formula; symmetry; theory; remark; result; expt.
chalcopyrite BeSiN₂; -; DFT (LDA); -; volume 8.1 Å³/atom; BeSiN2 (Pna21): volume = 8.36 Å³/atom (diffraction)
Bi1 Cd1 I6 Rb1; P312; DFT-HSE06; -; calculated smallest valence-to-conduction band gap at the same k-point 3.606 eV; -
O8 Sn1 Sr1 V2; P-3m1; DFT-PBEsol; doubtful; directionally averaged hole effective mass (harmonic mean) 1.949 m_0; -
ordered Ba₀.₅Sr₀.₅CuCrAs₂; C222; SevenNet-l3i5 (machine-learned potential); -; K0 54 GPa; -